Crystal & Symmetry & System & measured & Method & Result \\
\hline
cubic STO & No. 221 & - & band gap 3.2 eV (powder, photoelectrochemical photocurrent spectrum) & GW (G0W0@PBEsol) & calculated energy gap 3.52 eV \\
CuAlAs2P2 & No. 5 & biaxially strained by -0.5% in the (001) plane & - & PET-MAD-S 1.6 (machine-learned potential) & E(ε) − E(0) 0.460 meV atom⁻¹; mean biaxial stress (tension positive) -0.764 GPa \\
CdMgTe2 & No. 156 & - & - & DFT-PBEsol & B0 39 GPa \\
Hf3ZrO8 & No. 1 & biaxially strained by +1.5% in the (001) plane & - & DFT-r2SCAN & a-axis lattice constant 5.100 Å; lattice parameter b 5.130 Å; c lattice constant 5.187 Å; density ρ 9.235 g cm⁻³; ⟨dNN⟩ 2.072 Å; d_min(Hf–first shell) 2.038 Å \\
ZrS2 (zirconium disulfide) & No. 29 & uniaxially strained by -1.5% along [100] & - & DFT-PBEsol & maximum first-shell Zr–neighbour separation r_max 2.677 Å; mean transverse normal strain 0.547 % \\
Mo12Pt2AgAl & No. 10 & biaxially strained by -3% in the (010) plane & - & SCAN & average volume per atom 14.7 Å³/atom \\
WMoO6 & No. 25 & biaxially strained by +1% in the (010) plane & - & PET-OMat-S (machine-learned potential) & average volume per atom 14.6 Å³/atom \\
Ti4Al3Ru & Im-3m & - & - & DFT-PBEsol & calculated energy gap 0.00 eV \\